| Formula | Space group | System | expt. | Functional | Remark | Result |
|---|---|---|---|---|---|---|
| CClSb | I4mm | at 1.5 GPa | - | r2SCAN+D3(BJ) | - | mean atomic volume 30.3 Å3/atom |
| V<sub>5</sub>TiC<sub>4</sub> | P4/m, tetragonal | - | - | r2SCAN meta-GGA | - | density of states N(E) averaged over approximately E<sub>F</sub> ± 0.2 eV 0.506 states/eV per atom |
| Al<sub>5</sub>C<sub>3</sub>N | P6<sub>3</sub>mc, hexagonal | - | Al5C3N (alloy, P63/mmc): band gap 2.2 eV | r2SCAN meta-GGA | - | theoretical bandgap 1.13 eV |
| Mo2Zr2S5Te3 | P3m1 | on the lattice of Mo2W2S5Te3 | - | HISS | - | highest spin moment of any atom 0.379 μ_B |
| Cu<sub>4</sub>Co<sub>2</sub>Al | P1, triclinic | - | - | r2SCAN meta-GGA | - | density of states N(E) averaged over approximately E<sub>F</sub> ± 0.2 eV 0.486 states/eV per atom; spin polarisation near the Fermi level -40.14 %; highest spin moment of any atom 1.680 μ_B |
| Mo2WAl | P4/mmm | - | - | PBEsol+DMFT | - | maximum PM-phase persistent d-shell moment 0.155 μ_B; largest unscreened (instantaneous) d-shell local moment 1.754 μ_B; m*/m<sub>band</sub> 1.117 |
| CuEuTeF | P4/nmm, tetragonal | - | - | r2SCAN meta-GGA | - | formation energy from the elements -2.07 eV/atom |
| C<sub>22</sub>H<sub>12</sub>O<sub>4</sub> | P-1, triclinic | - | - | rVV10 | doubtful: the cell isn't fully relaxed | formation energy from the elements -0.18 eV/atom |